Formula  Space group  Case  Theory  Remark  Result  experiment
TiVC2  Fd-3m  -  PBE  -  volume 10 Å³ per atom  -
MgZnSe2  R3m  -  MACE-MPA-0+D3(BJ) (machine-learned potential)  -  lowest optical phonon at the zone centre (negative if imaginary) 39.79 cm⁻¹  -
ordered Hf0.5Zr0.5MoN2  Pmm2  -  rSCAN  doubtful: it includes the strain energy of another functional's geometry  formation energy -1.2 eV per atom  -
InGa5P3As3  Pm  +2% uniaxial strain along [001]  PBEsol  -  computed smallest direct gap 0.496 eV  -
R8 Ge  -  +1.6% biaxial strain in the (0001) plane  PBE  -  lattice constant a 10.18 Å; lattice constant c 5.913 Å; density 5.459 g/cm³; mean distance to the nearest neighbour 2.524 Å; shortest distance from Ge to its first shell of neighbours 2.513 Å; longest distance from Ge to its first shell of neighbours 2.572 Å  unstrained Ge (diamond type, Fd-3m): density 5.35 g/cm³
CdIn2SiO6  P-6m2  -  MACE-MPA-0 (machine-learned potential)  -  lowest optical phonon at the zone centre (negative if imaginary) -174.4 cm⁻¹  -
FeSi  P213  on the lattice of RuSi  PBEsol  -  density of states within about 0.2 eV of the Fermi level 0.897 states/eV per atom; spin polarisation near the Fermi level -72.03 %; largest spin moment on one atom 1.148 μB  -
Cs2LiVS4  Fddd  -  r2SCAN  -  volume 31 Å³ per atom  volume 29.98 Å³/atom (diffraction)